formula; symmetry; case; functional; remark; result; measured
RbAlSe₂; R3̄m, No. 166; -; r2SCAN; -; heat of formation -1.2 eV per atom; -
Li₄BaSb₂; R3̄m, No. 166; -; SevenNet-0+D3(BJ) (machine-learned potential); -; "C44 11.91 GPa; Poisson's ratio (Voigt–Reuss–Hill average) 0.287; speed of sound (longitudinal, polycrystalline) 3.690 km/s; transverse wave speed cT in a polycrystalline solid 2.018 km/s; Debye temperature from elastic constants 234.9 K"; -
TaNbV3; Cm; at 6 GPa; r2SCAN; -; DOS within ~0.2 eV of EF 1.426 states/eV per atom; -
Zr3In2Ga; P4/mmm; -; HSE06; -; computed Eg 0.0 eV; -
MnFe₃; Pm3̄m, No. 221; -; PBEsol; doubtful; "C12 160.3 GPa; C44 229.7 GPa; highest spin moment of any atom 2.211 μB; Poisson's ratio (Voigt–Reuss–Hill average) 0.212; speed of sound (longitudinal, polycrystalline) 6.904 km/s; transverse wave speed cT in a polycrystalline solid 4.173 km/s"; -
Co₂C; Pnnm, No. 58; under biaxial strain of -2.25% in the (001) plane; HSE06; -; "DOS within ~0.2 eV of EF 0.441 states/eV per atom; energy relative to the unstrained structure 13.53 meV per atom; average in-plane normal stress (+ tensile, − compressive) -11.40 GPa"; -
scheelite-type LuVO₄; -; -; PBEsol; without LO-TO splitting; maximum zone-center phonon frequency (no LO-TO splitting) 827 1/cm; highest zone-centre phonon = 830 cm⁻¹ (Raman)
Hf₄CuZn; P4/mmm, No. 123; -; PBEsol; -; "DOS within ~0.2 eV of EF 0.726 states/eV per atom; shear modulus (VRH average) 53.59 GPa; modulus of elasticity (Hill average) 140.4 GPa; C11 191.5 GPa; C12 79.90 GPa; C13 103.8 GPa"; -
Zn2SiO4-III; Pnma; +1% biaxial strain in the (010) plane, other dimensions held; r2SCAN; -; computed Eg 3.3 eV; unstrained Zn2SiO4 (willemite, R-3): band gap = 5.4 eV
InCdBiBr₆; P312, No. 149; -; PET-OMAD-S (machine-learned potential); -; bulk modulus B 18 GPa; -
WRu3Si2; P4/mmm; -; PBEsol; -; "a 2.860 angstrom; c-axis lattice parameter 9.531 angstrom; ρ 11.57 g/cc; mean nearest-neighbour distance 2.517 angstrom; avg. distance from W to its 12 NNs 2.787 angstrom"; -
Al3PBi2; P3m1; -; r2SCAN; -; DOS within ~0.2 eV of EF 0.025 states/eV per atom; -
Sc₃Cu₂Zn; P4/mmm, No. 123; ε_[110] = +0.5%, uniaxial; rMS-RPBEl; -; computed Eg 0.0 eV; -
YZrP₂; R3̄m, No. 166; -; PBEsol; -; heat of formation -1.6 eV per atom; -
ZrNiAgAl; P-3m1; -; HSE12s+SOC; -; DOS within ~0.2 eV of EF 0.424 states/eV per atom; -
Cd₂ZnS₂Te; P3m1, No. 156; -; PBEsol; -; "C44 15.88 GPa; Poisson's ratio (Voigt–Reuss–Hill average) 0.353; speed of sound (longitudinal, polycrystalline) 3.871 km/s; transverse wave speed cT in a polycrystalline solid 1.846 km/s; Debye temperature from elastic constants 209.5 K"; -